{"compound": "NaV6O15", "space_group": "P-1", "method": "r²SCAN", "cell volume per atom [A^3/atom]": 11.9}
{"compound": "GaAlSb2", "space_group": "I-42d", "method": "HSE", "net magnetization [μB per atom]": 0.00}
{"compound": "Sr2CuScO3Se", "space_group": "P4/nmm", "method": "HSE", "calculated smallest direct gap [eV]": 2.78, "calculated Eg^SOC [eV]": 2.70, "measured": "band gap 2.95 eV (powder, diffuse reflectance)"}
{"compound": "Li2Mg2GeTe", "space_group": "R-3m", "method": "r2SCAN+rVV10", "elastic shear modulus [GPa]": 33, "Young's modulus (Y) [GPa]": 79}